{"compound": "trigonal BaCu₂GeS₄", "space_group": "#152", "system": "P = 3 GPa", "method": "HSE06", "calculated electronic band gap [eV]": 2.50, "measured": "BaCu2GeS4 (P3121) at ambient pressure: band gap 2.49 eV (UV-vis diffuse reflectance)"}
{"compound": "rhombohedral InSbO₃", "space_group": "#160", "method": "M06-HF", "calculated electronic band gap [eV]": 11.04}
{"compound": "tetragonal Ti₂Bi", "space_group": "#139", "system": "(100)-plane biaxial strain: +3%", "method": "TPSS", "calculated electronic band gap [eV]": 0.00}
{"compound": "GeSn2Se6", "space_group": "C2/m", "method": "rVV10", "calculated electronic band gap [eV]": 0.00}
{"compound": "monoclinic Al₂B₂N₂SbAs", "space_group": "#8", "system": "with the lattice vectors of Ga₂B₂N₂SbAs", "method": "MS0", "calculated electronic band gap [eV]": 0.00}
{"compound": "hexagonal Ag₃Al", "space_group": "#187", "method": "N12-SX", "calculated electronic band gap [eV]": 0.00}
{"compound": "B3 magnesium selenide", "system": "(111)-plane biaxial strain: +1.2%", "method": "DD-RSH-CAM", "calculated electronic band gap [eV]": 4.12, "measured": "unstrained MgSe (zincblende, F-43m): band gap 4.0 eV"}
{"compound": "Ag2HgSiS4", "space_group": "I-42m", "method": "HSE06", "calculated electronic band gap [eV]": 1.56}
{"compound": "monoclinic Cu₂Ga₂Se₂TeS", "space_group": "#5", "method": "r²SCAN+D3(BJ)", "calculated electronic band gap [eV]": 0.73}
{"compound": "orthorhombic Y₂S₂Te", "space_group": "#71", "method": "r²SCAN0", "calculated electronic band gap [eV]": 3.59}
{"compound": "Mg4SeTe3", "space_group": "Pm", "method": "HSE06", "calculated electronic band gap [eV]": 2.91}
{"compound": "orthorhombic Ba₃SrAsBiO", "space_group": "#44", "method": "HISS", "calculated electronic band gap [eV]": 1.21}
{"compound": "tetragonal Zr₂CO", "space_group": "#99", "system": "with the lattice vectors of Zr₂CN", "method": "PBEsol", "calculated electronic band gap [eV]": 0.00}
{"compound": "orthorhombic CuGaSTe", "space_group": "#24", "system": "with the lattice vectors of CuAlSTe", "method": "revM11", "calculated electronic band gap [eV]": 5.86}
{"compound": "tetragonal FePt₂Ni", "space_group": "#123", "system": "(001)-plane biaxial strain: -0.5%", "method": "HSE03", "calculated electronic band gap [eV]": 0.00}
{"compound": "cubic Ba₂CaH₆", "space_group": "#225", "method": "DD-RSH-CAM", "calculated electronic band gap [eV]": 4.02}
{"compound": "tetragonal CuInGa₄S₈", "space_group": "#111", "system": "with the lattice vectors of CuInGa₄Se₈", "method": "r²SCAN", "calculated electronic band gap [eV]": 0.65}
{"compound": "cinnabar-type cadmium telluride", "system": "+2.4% (10-10) biaxial strain, out-of-plane dimension fixed", "method": "HSE06", "calculated electronic band gap [eV]": 0.82, "measured": "unstrained CdTe (phase not stated): band gap 1.44 eV (300 K, direct; zincblende and wurtzite not distinguished)"}
{"compound": "rhombohedral In₆WO₁₂", "space_group": "#148", "system": "uniaxial strain ε = -3.6% along [0001]", "method": "PBE0", "calculated electronic band gap [eV]": 4.57}
{"compound": "hexagonal Ba₂Zn₂SiSn", "space_group": "#187", "method": "LAK", "calculated electronic band gap [eV]": 0.00}
{"compound": "monoclinic ZrTi₂SnS₈", "space_group": "#10", "system": "(001)-plane biaxial strain: -0.75%", "method": "r²SCAN", "calculated electronic band gap [eV]": 0.28}
{"compound": "trigonal Mg₂Al₂S₃Te₂", "space_group": "#164", "system": "(0001)-plane biaxial strain: -1.6%", "method": "optB86b-vdW", "calculated electronic band gap [eV]": 1.94}
{"compound": "Sc2ZnO4", "space_group": "R3m", "method": "PBEsol0", "calculated electronic band gap [eV]": 5.17}
{"compound": "orthorhombic dipotassium ditelluride (KTe)", "space_group": "#55", "method": "HSE06", "calculated electronic band gap [eV]": 1.47}
{"compound": "orthorhombic strontium metaborate (SrB₂O₄)", "space_group": "#66", "method": "HSE06", "calculated electronic band gap [eV]": 6.74}
{"compound": "rhombohedral ordered GaTe₀.₅S₀.₅", "space_group": "#160", "method": "rev-vdW-DF2", "calculated electronic band gap [eV]": 0.53}
{"compound": "tetragonal ScHfNi", "space_group": "#129", "system": "with the lattice vectors of YHfNi", "method": "r²SCAN-L", "calculated electronic band gap [eV]": 0.00}
{"compound": "monoclinic scandium niobate (ScNbO₄)", "space_group": "#15", "system": "with the lattice vectors of LuNbO₄", "method": "r²SCAN", "calculated electronic band gap [eV]": 3.78, "measured": "ScNbO4 (P2/c): optical gap 4.8 eV (from a fit with excitons, not a Tauc plot, at room temperature, by diffuse reflectance, on a powder)"}
{"compound": "In4P3Sb", "space_group": "Pmm2", "method": "HSE12s", "calculated electronic band gap [eV]": 0.59}
{"compound": "infinite-layer SrCuO₂", "space_group": "#123", "system": "(001)-plane biaxial strain: -0.8%", "method": "PBEsol", "calculated electronic band gap [eV]": 0.00, "measured": "unstrained SrCuO2 (phase not stated): optical gap 1.8 eV"}
{"compound": "Ba2ZnF6", "space_group": "P-3m1", "system": "-0.75% uniaxial strain along [0001]", "method": "LDA", "calculated electronic band gap [eV]": 6.31}
{"compound": "Mg4Sn3GeSb8", "space_group": "P1", "method": "HSE06", "calculated electronic band gap [eV]": 0.98}